DFT results

## Sr$_{4}$HfTi$_{3}$O$_{12}$ (Cmmm, #65), free holes
r2SCAN with spin–orbit coupling results
highest power factor over relaxation time (300 K): 26 ×10¹⁰ W/(m K² s)
highest power factor over relaxation time (600 K): 53 ×10¹⁰ W/(m K² s)
highest power factor over relaxation time (900 K): 70 ×10¹⁰ W/(m K² s)

## LiCdBO$_{3}$ (P$\bar{1}$, #2), free holes
HSE06 with spin–orbit coupling results
Seebeck coefficient at 900 K (doping 1e+18 per cm³): 843 μV/K
Seebeck coefficient at 900 K (doping 1e+19 per cm³): 644 μV/K
Seebeck coefficient at 900 K (doping 1e+20 per cm³): 446 μV/K
Seebeck coefficient at 900 K (doping 1e+21 per cm³): 246 μV/K

## NiAs-type IrSn (P63/mmc), at 600 K
r2SCAN results
remark: metallic, and in good metals electrons carry most of the heat; by r2SCAN, their part is 75 W/(m K) at 300 K; the lattice part leaves out scattering by electrons, so may be too high
lattice thermal conductivity (a): 2.5 W/(m K)
lattice thermal conductivity (b): 2.5 W/(m K)
lattice thermal conductivity (c): 4.9 W/(m K)

## RbGeCl$_{3}$ (P2$_{1}$/m, #11), free holes
HSE06 with spin–orbit coupling results
Seebeck coefficient at 600 K (doping 1e+18 per cm³): 758 μV/K
Seebeck coefficient at 600 K (doping 1e+19 per cm³): 560 μV/K
Seebeck coefficient at 600 K (doping 1e+20 per cm³): 362 μV/K
Seebeck coefficient at 600 K (doping 1e+21 per cm³): 163 μV/K

## Mg$_{2}$Ge$_{3}$O$_{8}$ (C2/m, #12), T/K = 600
r2SCAN results
lattice thermal conductivity: 8.7 W/(m K)
isotopically pure lattice thermal conductivity: 8.8 W/(m K)
lattice thermal conductivity in 100 nm grains: 6.1 W/(m K)
lattice thermal diffusivity: 2.4 mm²/s
isochoric heat capacity: 3.63 MJ/(m³ K)
heat capacity weighted anharmonic linewidth percent of frequency: 3.2

## Bi4Se3S3 (Pmc21), electrons
r2SCAN with spin–orbit coupling results
remark: The undoped crystal's own electrons and holes change the coefficient by 10 μV/K or more up to 10¹⁸ per cm³ at 900 K, and the second set's often at heavier doping and lower temperature too. Those values hang on the gap, and on giving electrons and holes the same relaxation time. r2SCAN usually makes a gap too narrow. HSE06 gives these bands a gap of 1.11 eV
Seebeck coefficient at 600 K (doping 1e+18 per cm³): -578 μV/K
Seebeck coefficient at 600 K (doping 1e+19 per cm³): -381 μV/K
Seebeck coefficient at 600 K (doping 1e+20 per cm³): -188 μV/K
Seebeck coefficient at 600 K (doping 1e+21 per cm³): -51 μV/K

## Sr$_{3}$VN$_{3}$ (Cmcm, #63), T/K = 600
r2SCAN results
frequency below which heat is carried (50%): 42 cm-1
frequency below which heat is carried (90%): 208 cm-1

## Ga$_{2}$S$_{3}$ (R$\bar{3}$m, #166), free holes
r2SCAN with spin–orbit coupling results
remark: The undoped crystal's own electrons and holes change the coefficient by 10 μV/K or more up to 10¹⁹ per cm³ at 600 K and up to 10²⁰ at 900 K, and the second set's often at heavier doping and lower temperature too. Those values, of which some even have their sign reversed, hang on the gap, and on giving electrons and holes the same relaxation time. r2SCAN usually makes a gap too narrow. HSE06 gives these bands a gap of 1.01 eV
Seebeck coefficient at 300 K (doping 1e+18 per cm³): 662 μV/K
Seebeck coefficient at 300 K (doping 1e+19 per cm³): 464 μV/K
Seebeck coefficient at 300 K (doping 1e+20 per cm³): 266 μV/K
Seebeck coefficient at 300 K (doping 1e+21 per cm³): 88 μV/K

## C14 TaCo$_{2}$ (P6$_{3}$/mmc, #194)
r2SCAN results
volume: 12.8 Å³ per atom
observed: TaCo2 (Fd-3m): volume = 12.59 Å³/atom (diffraction)

## MoCoB (Pnma, #62)
r2SCAN results
rms displacement along one axis at 298 K (Mo): 0.048 Å
rms displacement along one axis at 298 K (Co): 0.051 Å
rms displacement along one axis at 298 K (B): 0.066 Å

## Hf$_{2}$ON$_{2}$ (I4/mmm, #139), T/K = 600
r2SCAN results
frequency below which heat is carried (50%): 62 cm-1
frequency below which heat is carried (90%): 374 cm-1

## bulk Janus 3R-MoSeS
r2SCAN with spin–orbit coupling results
remark: The undoped crystal's own electrons and holes change the coefficient by 10 μV/K or more up to 10¹⁸ per cm³ at 900 K, and the second set's often at heavier doping and lower temperature too. Those values hang on the gap, and on giving electrons and holes the same relaxation time. r2SCAN usually makes a gap too narrow. HSE06 gives these bands a gap of 1.34 eV
undoped conductivity over relaxation time (600 K): 0.00095 ×10¹⁸ per Ω m s
undoped conductivity over relaxation time (900 K): 0.038 ×10¹⁸ per Ω m s

## CdPt$_{3}$O$_{6}$ (Cmmm, #65)
r2SCAN results
rms displacement at 298 K (O, a): 0.064 Å
rms displacement at 298 K (O, b): 0.065 Å
rms displacement at 298 K (O, c): 0.071 Å

## Cu$_{6}$ZrWS$_{8}$ (F$\bar{4}$3m, #216)
r2SCAN results
rms displacement along one axis at 298 K (Cu): 0.126 Å
rms displacement along one axis at 298 K (Zr): 0.079 Å
rms displacement along one axis at 298 K (W): 0.077 Å
rms displacement along one axis at 298 K (S): 0.100 Å

## YZr$_{5}$O$_{12}$ (P1, #1)
r2SCAN results
magnetic moment: 0.06 μB per atom

## B2 LaMg (Pm$\bar{3}$m, #221)
r2SCAN results
mean on site force constant (La): 57 N/m
mean on site force constant (Mg): 46 N/m